Calculated properties

Within PET-OMAD-S+D3(BJ) (machine-learned potential), ordered Ge2.5Si0.5N4 [I-4, tetragonal] is found to have a bulk modulus B of 204 GPa.
Within PET-OMat-S+D3(BJ) (machine-learned potential), Al4SbAs3 [P-43m] is found to have a bulk modulus B of 67 GPa.
Within PET-OMat-S (machine-learned potential), Ta2VN3 [P-6, hexagonal] is found to have a bulk modulus B of 281 GPa.
InN [P63/mmc, hexagonal] was studied in PBE, where its bulk modulus B equals 149 GPa. Experimentally, InN (wurtzite, P63mc) has a bulk modulus of 139 GPa (from measured elastic constants).
ZrSiO4 [F-43m, cubic] was studied in PBEsol, where its bulk modulus B equals 108 GPa. As measured, ZrSiO4 (I41/amd) has a bulk modulus of 224.5 GPa (single crystal, isothermal).
Within PBE, PbSi2 [P3m1] (on the lattice of SnSi2) is found to have a bulk modulus B of 68 GPa.
RhCuAl2 [P4/mmm, tetragonal] was studied in PET-OMat-S (machine-learned potential), where its bulk modulus B equals 147 GPa.
Within rev-vdW-DF2, zinc blende Sn0.5Ge0.5 is found to have a bulk modulus B of 43 GPa.